| Crystal | Space group | System | Method | Remark | Result | experiment |
|---|---|---|---|---|---|---|
| TaNaO<sub>3</sub> | R-3 | without spin polarization | r2SCAN | - | bulk modulus B<sub>0</sub> 90 GPa | - |
| Ti<sub>2</sub>NiS<sub>4</sub> | C2/m | - | PBE | - | largest site-resolved magnetic moment 0.22 μ_B; magnetization 0.00 T; magnitude of the spin polarisation P at the Fermi energy 0.0 %; energy gain of the FM state over the most stable alternative spin configuration -2 meV per magnetic atom | - |
| NaPS<sub>2</sub> | Cc | - | HSE06 | - | formation energy from the elements -0.67 eV/atom | - |
| LuNaO<sub>2</sub> | Fd-3m | - | HSE06 | - | calculated smallest direct gap 5.72 eV | - |
| Li2SrEuF6 | Fm-3m | - | r2SCAN+U, with Eu²⁺ and U = 5 eV | - | energy position of the first unoccupied 4f state from r²SCAN+U 14.7 eV; r2SCAN+U energy of the highest occupied 4f state 3.7 eV | - |
| BaB<sub>2</sub>O<sub>4</sub> | P2<sub>1</sub>/c | - | r2SCAN | - | mean atomic volume 11.2 Å³ per atom | BaB2O4 (R3c): volume 13.85 Å³/atom (173 K, diffraction) |
| Ba2LaRuO6 | R-3 | - | r2SCAN | - | D<sub>calc</sub> 6.46 g/cm3; formation energy with respect to competing phases -35 meV atom⁻¹; cohesive energy 5.79 eV/atom | - |
| USiB | P6<sub>3</sub>/mmc | - | r2SCAN | - | magnetic moment per atom 0.00 Bohr magnetons per atom | - |
| PbTa2S2 | P-3m1 | - | r2SCAN+rVV10 | - | mean atomic volume 20.8 Å³ per atom | - |
| Fe2GaB2 | Cmmm | - | r2SCAN | - | largest site-resolved magnetic moment 1.57 μ_B; magnetization 0.77 T; magnitude of the spin polarisation P at the Fermi energy 39 % | - |
| Nb<sub>2</sub>Hf<sub>2</sub>C<sub>2</sub>Te<sub>3</sub> | P-6m2 | - | PBE | - | D<sub>calc</sub> 8.46 g/cm3; cohesive energy 6.19 eV/atom; electronic density of states at the Fermi level N(E<sub>F</sub>) 0.14 per eV per atom | - |
| ThURh6 | Fm-3m | - | PBE | - | mean atomic volume 16.8 Å³ per atom | - |
| ScMn2H4 | I41/a | - | r2SCAN | - | mean atomic volume 8.6 Å³ per atom | - |
| HgAs<sub>2</sub>O<sub>6</sub> | P-31m | - | HSE06 | - | calculated band gap E<sub>g</sub> 2.69 eV | - |
| Na<sub>2</sub>SiO<sub>3</sub> | Cmc2<sub>1</sub> | - | r2SCANh | - | formation energy from the elements -2.57 eV/atom | formation enthalpy -1554.9 kJ/mol (298 K) |
| Sn<sub>6</sub>Os<sub>7</sub>Dy<sub>4</sub> | Im-3m | - | r2SCAN | 4f moments left out; the magnetic order is undecided | largest site-resolved magnetic moment 0.26 μ_B; magnetization 0.06 T; magnitude of the spin polarisation P at the Fermi energy 35 %; energy gain of the FM state over the most stable alternative spin configuration 3 meV per magnetic atom | - |